| crystal | symmetry | system | method | remark | result | measured |
|---|---|---|---|---|---|---|
| SiS2 | P3221 | at 3 GPa | r2SCAN+D3(BJ)-ATM | - | lowest optical phonon at the zone centre (negative if imaginary) 78.96 cm⁻¹; mean electronic relative permittivity 5.817; long-wavelength refractive index (mean over directions) 2.412; birefringence (extraordinary less ordinary index) 0.132 | - |
| Ag2CuZn | P4mm | on the lattice of Ir2CuZn | PBEsol | - | density of states within about 0.2 eV of the Fermi level 0.272 states/eV per atom; Drude plasma energy (mean over directions) 9.070 eV; Drude plasma energy (in the basal plane) 9.125 eV; Drude plasma energy (along c) 8.960 eV; resistivity times mean free path, ρλ (mean over directions) 7.557 10⁻¹⁶ Ω m²; resistivity times mean free path, ρλ (in the basal plane) 7.233 10⁻¹⁶ Ω m² | - |
| AgCd2GaTe4 | #121 | -0.5% biaxial strain in the (001) plane | r2SCAN | - | calculated band gap 1.0 eV | - |
| tungstenite (WS2) | #194 | at 3 GPa | rev-vdW-DF2 | - | volume 17 Å³/atom | WS2 (P63/mmc) at ambient pressure: volume = 17.68 Å³/atom (diffraction) |
| tetragonal perovskite SnTiO3 | - | - | r2SCAN | - | elastic constant C44 25.54 GPa; highest zone-centre vibration of the computed cell 859.0 cm⁻¹; Poisson's ratio (Hill average) 0.282; longitudinal speed of sound in a polycrystal 4.899 km/s; transverse speed of sound in a polycrystal 2.700 km/s; elastic Debye temperature 378.9 K | - |
| ScZrIn | #107 | - | PBEsol | - | density 6.276 g/cm³; mean distance to the nearest neighbour 3.089 Å; lattice constant a 3.282 Å; lattice constant c 12.34 Å; mean distance from the In site to its 12 nearest neighbours 3.154 Å | - |
| Co2MnSb | #225 | on the lattice of Co2MnGa | WC | - | density of states within about 0.2 eV of the Fermi level 0.993 states/eV per atom; mean Fermi velocity 2.313 10⁵ m/s; spin polarisation near the Fermi level -56.43 %; largest spin moment on one atom 3.140 μB | - |
| hexagonal TiB2 | - | - | TPSS | - | volume 8 Å³/atom | volume = 8.59 Å³/atom (diffraction) |
| Zr3S3SeTe2 | #8 | +3% biaxial strain in the (001) plane, other dimensions held | HSE06+D3(BJ) | - | calculated band gap 0.8 eV | - |
| B2PAs | #115 | +0.75% biaxial strain in the (100) plane | PBEsol | without LO-TO splitting | highest zone-center phonon 750 cm-1 | - |
| ZrRh | #62 | - | r2SCAN+SOC | - | density of states within about 0.2 eV of the Fermi level 0.480 states/eV per atom | - |
| HfTi2O | #65 | - | PBEsol | - | transverse speed of sound in a polycrystal 3.433 km/s; elastic Debye temperature 468.6 K | - |
| NbAu2 | #139 | - | r2SCAN+rVV10 | - | density of states within about 0.2 eV of the Fermi level 0.632 states/eV per atom; mean Fermi velocity 3.907 10⁵ m/s | - |
| Cu2HgSnSe2Te2 | #42 | +1% uniaxial strain along [010] | r2SCAN | without LO-TO splitting | highest zone-center phonon 206 cm-1 | - |
| La2PtAu | #38 | - | r2SCAN | - | density of states within about 0.2 eV of the Fermi level 0.806 states/eV per atom; mean Fermi velocity 4.718 10⁵ m/s; Drude plasma energy (mean over directions) 4.785 eV; resistivity times mean free path, ρλ (mean over directions) 12.07 10⁻¹⁶ Ω m² | - |
| ScTiP2 | #166 | - | PBEsol | without LO-TO splitting | highest zone-center phonon 379 cm-1 | - |
| Pb4HgS3Se2 | #160 | - | r2SCAN | - | hole mass (harmonic mean over directions) 0.453 m_e | - |
| Zr3Zn | #221 | - | PET-OMat-S (machine-learned potential) | - | longitudinal speed of sound in a polycrystal 4.633 km/s; transverse speed of sound in a polycrystal 2.642 km/s; elastic Debye temperature 318.9 K | - |
| Sc4As3Se | #65 | - | OFR2 | - | formation energy -1.6 eV/atom | - |
| CaLaIrGa | #38 | - | HSE06 | - | density of states within about 0.2 eV of the Fermi level 0.521 states/eV per atom; mean Fermi velocity 4.414 10⁵ m/s; shear modulus (Hill average) 26.25 GPa; Young's modulus (Hill average) 68.62 GPa; Poisson's ratio (Hill average) 0.307; longitudinal speed of sound in a polycrystal 3.592 km/s | - |
| TlMgGaCl6 | #149 | - | PET-OMat-S (machine-learned potential) | - | shear modulus (Hill average) 8.47 GPa; Young's modulus (Hill average) 22.25 GPa; elastic constant C11 41.79 GPa; elastic constant C12 18.69 GPa; elastic constant C13 11.90 GPa; elastic constant C33 22.27 GPa | - |
| BaIrGeO6 | #149 | - | r2SCAN | not the ground state | density of states within about 0.2 eV of the Fermi level 0.192 states/eV per atom; spin polarisation near the Fermi level 78.40 %; largest spin moment on one atom 1.282 μB | - |
| ordered Pd4Te0.5S0.5 | #81 | -0.8% biaxial strain in the (001) plane | r2SCAN | - | volume 16 Å³/atom | - |
| K2Ca2BiAs | #99 | +0.75% biaxial strain in the (001) plane | PBEsol | - | energy relative to the unstrained cell 0.393 meV/atom; mean in-plane stress, positive in tension 0.233 GPa | - |
| ordered GaAs0.8Sb0.2 | #160 | on the lattice of In5As4Sb | GFN1-xTB (tight binding) | without LO-TO splitting | highest zone-center phonon 189 cm-1 | - |
| PdTe | #63 | - | r2SCAN+SOC | - | calculated band gap 0.0 eV | PdTe (NiAs type, P63/mmc): band gap = 0 eV (a metal, no gap) |
| Fr2WOCl5 | #107 | at 8 GPa | PBEsol | - | lowest optical phonon at the zone centre (negative if imaginary) 50.26 cm⁻¹ | - |
| NiSi | #194 | - | HSE06 | - | density of states within about 0.2 eV of the Fermi level 0.330 states/eV per atom; mean Fermi velocity 9.497 10⁵ m/s | - |
| In7P2As2Sb3 | #160 | +2.4% uniaxial strain along [0001], other dimensions held | r2SCAN | - | calculated band gap 0.0 eV | - |
| Ru2CuAl3 | #65 | at 7.5 GPa | PET-OMAD-S (machine-learned potential) | - | lowest optical phonon at the zone centre (negative if imaginary) 147.4 cm⁻¹ | - |
| Hf4RhAu | #123 | - | TM | - | volume 19 Å³/atom | - |
| ordered InP0.25As0.5Sb0.25 | #111 | - | LDA | - | bulk modulus 59 GPa | - |